Computed values

Measurements on undoped AgGaSe2 (I-42d) find a band gap of 1.83 eV. Calculations on a S-on-Se substitution in chalcopyrite silver gallium selenide (space group I-42d, tetragonal) (1 of 20 replaced) with AM05 yield a calculated largest gap near E_F of 0.388 eV and a calculated E_gap (HOMO-LUMO) of 0.388 eV.
Calculations on a (11-20) slab of ferroelectric lithium niobate (7.7 Å thick layer) with HSE06@PBE yield an ionization potential (IP) of 8.34 eV.
With r2SCAN, we obtain for orthorhombic TaWN₂ (space group Imm2, orthorhombic) an average volume per atom of 10.5 A^3/atom.
With PBE+D3(BJ), we obtain for a two-dimensional (2D) nanosheet of rhombohedral ordered InSe₀.₅S₀.₅ (space group R3m, rhombohedral) (layer count 4) a calculated bandgap energy of 0.72 eV.
Calculations on orthorhombic PtPdGeSi (space group Pmc2₁, orthorhombic) with PET-MAD-S 1.6 (machine-learned potential) yield a polycrystalline shear modulus in the Voigt-Reuss-Hill approximation of 58.63 GPa, a modulus of elasticity (Hill average) of 155.4 GPa, a VRH Poisson's ratio of 0.326, a polycrystalline longitudinal sound velocity of 4.605 km s⁻¹, an aggregate shear-wave velocity V_S of 2.342 km s⁻¹ and a Debye temperature from elastic constants of 312.6 K.
With PBE, we obtain for cubic ordered Zn₀.₅Cd₀.₅In₂O₄ (space group F-43m, cubic) an electron band mass of 0.16 m_0.
Calculations on a (001) slab of monoclinic MnFeGaAs (space group P2₁, monoclinic) (14.1 Å thick layer) with PBEsol yield a vacuum work function of 4.51 eV.
With PBEsol, we obtain for CoZnTe2 (space group R3m) a lattice parameter a of 4.133 Å, a c-axis lattice parameter of 20.26 Å, a volumetric mass density of 6.309 g/cm3, an avg. NN distance r_NN of 2.502 Å and a min. internuclear distance of 2.473 Å.
With HSE06@PBE, we obtain for Bi3SbS6 (space group Cm) a calculated bandgap energy of 1.50 eV.
Calculations on the (100) surface of LaPd2Sb2 (space group P4/nmm) (4.6 Å film) with r2SCAN (remark: doubtful: the k-mesh, or the interpolation on it, may be too coarse) yield an average DOS within approximately ±0.2 eV of the Fermi level of 0.446 states/eV per atom.
With r2SCAN, we obtain for HfIr3 (space group Pm-3m) an average DOS within approximately ±0.4 eV of the Fermi level of 0.651 states/eV per atom.
With PBE, we obtain for a (110) slab of tetragonal VNbC₂ (space group P4/mmm, tetragonal) (4.4 Å thick layer) an avg. NN distance r_NN of 2.061 Å, a film thickness t from the outermost nuclear positions of 2.193 Å and a min. internuclear distance of 2.001 Å.
With HSE06, we obtain for a sheet of Ta3CrSe8 a net spin moment of 0.16 μB per atom.
With LDA, we obtain for orthorhombic ordered CsPbCl₁.₅I₁.₅ (space group Pmmm, orthorhombic) an electron band mass of 0.15 m_0.
Calculations on a neutral Ti vacancy in TiSiO4 (space group I-4) (24-atom cell) with PBE yield a calculated largest gap near E_F of 2.646 eV.
Calculations on tetragonal Ba₂Pd₄PNSb₂ (space group P4mm, tetragonal) with PBEsol (remark: doubtful: the cell and its end members may not have kept one structure) yield a formation energy referenced to the P4mm phases of BaPd₂PSb and BaPd₂NSb of 33.52 meV per atom.
Calculations on monoclinic ordered Al₀.₂₅In₀.₅Ga₀.₂₅P₀.₂₅As₀.₇₅ (space group Pm, monoclinic) with HSE06 yield a calculated bandgap energy of 1.38 eV.
Calculations on wurtzite mercury sulfide with PBE+D3 yield a calculated E_gap (HOMO-LUMO) of 0.000 eV.
With PBEsol, we obtain for a two-dimensional (2D) nanosheet of SnSTe an average DOS within approximately ±0.4 eV of the Fermi level of 0.413 states/eV per atom.
Calculations on a (100) slab of orthorhombic Li₂Mg (space group Cmcm, orthorhombic) (9.8 Å thick layer) with r2SCAN+D3(BJ) yield a vacuum work function of 3.53 eV.
As measured, ScPO4 (I41/amd) has a volume of 10.43 Å³/atom (diffraction). With PBE, we obtain for xenotime-type scandium phosphate an average volume per atom of 10.8 A^3/atom.
Experimentally, Pd2Si (P-62m) has a formation enthalpy of -240 kJ/mol (298 K). Calculations on palladosilicide (palladium silicide) with r2SCAN (remark: doubtful: it includes the strain energy of another functional's geometry) yield a formation energy from the elements of -0.68 eV atom⁻¹.
Calculations on cubic Si₄Ge₃C (space group P-43m, cubic) with PET-MAD-S 1.6 (machine-learned potential) yield an aggregate shear-wave velocity V_S of 4.079 km s⁻¹ and a Debye temperature from elastic constants of 513.7 K.
Calculations on orthorhombic RuIr₂NiSi₈ (space group Cmmm, orthorhombic) with PBEsol yield an average volume per atom of 14.6 A^3/atom.